Computed values

Q: What does PBE+U give for MnCo4O5 [P3m1]?
A: The formation energy is -1.4 eV per atom.

Experimentally, RbCl (Fm-3m) has a volume of 35.63 Å³/atom (diffraction).
Q: What does RPBE give for rock-salt rubidium chloride?
A: The volume is 41 Å³ per atom.

Q: What does PBE+D3(BJ) give for TaMo3S5Se3 [Pm] (-1.5% uniaxial strain along [001])?
A: The volume is 18 Å³ per atom.

Task: estimate the SevenNet-l3i5 (machine-learned potential) result for LiNbS4Sc [No. 10].
Answer: volume 20 Å³ per atom

Q: What does GFN1-xTB (tight binding) give for ordered Ge0.125Si0.875C [No. 156] (under uniaxial strain of -2.25% in the [0001] direction, other dimensions fixed)?
A: The effective mass of electrons is 0.54 m_e.

Q: What does PBE give for CoNiGeSi [Pmn21] (-2.25% uniaxial strain along [100])?
A: The density of electronic states g(E) within roughly 0.2 eV on either side of the Fermi level is 0.389 states/eV per atom.

Q: What does PBEsol give for BaILuO2 [No. 63]?
A: The formation energy is -2.8 eV per atom.

As measured, SiC (P63mc) has a band gap of 2.86 eV (8H, indirect, exciton gap).
Q: What does HSE06@PBE give for 8H-carborundum (initial symmetry P63mc, configuration 1)?
A: The calculated E_g is 2.7 eV.

In the lab, MgS (Fm-3m) shows a volume of 17.61 Å³/atom (diffraction).
Task: estimate the SevenNet-0+D3(BJ) (machine-learned potential) result for MgS [F-43m].
Answer: volume 22 Å³ per atom

Task: estimate the PBEsol result for Ni2Pd [No. 139] (in the ferromagnetic phase) (remark: doubtful: it includes the strain energy of another functional's geometry).
Answer: formation energy 0.1 eV per atom

Task: estimate the LDA result for Mo2ScTa [No. 10] (-1% equibiaxial strain in (001)).
Answer: density of electronic states g(E) within roughly 0.2 eV on either side of the Fermi level 0.949 states/eV per atom and average v_F 4.197 10⁵ m/s

Q: What does PBE give for B2TaZr [No. 123]?
A: The density of electronic states g(E) within roughly 0.2 eV on either side of the Fermi level is 0.323 states/eV per atom and the average v_F is 7.570 10⁵ m/s.

Q: What does PBEsol give for N2SiZr [No. 123]?
A: The formation energy is -0.7 eV per atom.

Task: estimate the Stillinger-Weber (force field) result for ordered ZnS0.5Se0.25Te0.25 [No. 156].
Answer: C44 28.38 GPa

Q: What does PET-OMAD-S (machine-learned potential) give for N6NbTa5 [No. 174]?
A: The min. optical phonon freq. at Γ (imag. as negative) is 154.1 cm⁻¹.

Task: estimate the MEAM (force field) result for Fe2MnNi9 [No. 123].
Answer: volume 11 Å³ per atom

Task: estimate the PET-OMAD-S (machine-learned potential) result for Nb3W3Zn4 [No. 38].
Answer: modulus of rigidity (Hill average) 68.79 GPa and isotropic Young's modulus in the Voigt–Reuss–Hill (VRH) scheme 185.6 GPa

Task: estimate the CHGNet 0.3.0 (machine-learned potential) result for ordered Zr0.5Ti0.5N [No. 166] (+2% equibiaxial strain in (0001)).
Answer: ΔE vs. the undeformed cell 4.957 meV/atom and avg. in-plane stress (+ = tension) 3.802 GPa

Task: estimate the CHGNet 0.3.0 (machine-learned potential) result for Br6Rb2ScTl [No. 225] (at 8 gigapascals).
Answer: volume 30 Å³ per atom

Q: What does AM05+U give for C2CaMnO6 [No. 148]?
A: The harmonic mean of the directional hole effective masses is 2.321 m_e and the largest single-site spin moment (m_max) is 4.634 Bohr magnetons.

Q: What does r2SCAN give for MnNi2Pd [No. 99]?
A: The calculated E_g is 0.0 eV.

Task: estimate the revTPSS result for IrPtSi2 [No. 11] (-0.75% equibiaxial strain in (001)).
Answer: density of electronic states g(E) within roughly 0.2 eV on either side of the Fermi level 0.131 states/eV per atom

Task: estimate the LDA result for a two-dimensional structure of AlBrCuP (in-plane ε_xx = ε_yy = +1%) (remark: doubtful).
Answer: work function Φ 4.6 eV

Q: What does r²SCAN+rVV10 give for TiMoSSe3 [P3m1] (remark: doubtful: it includes the strain energy of another functional's geometry)?
A: The formation energy is -1.0 eV per atom.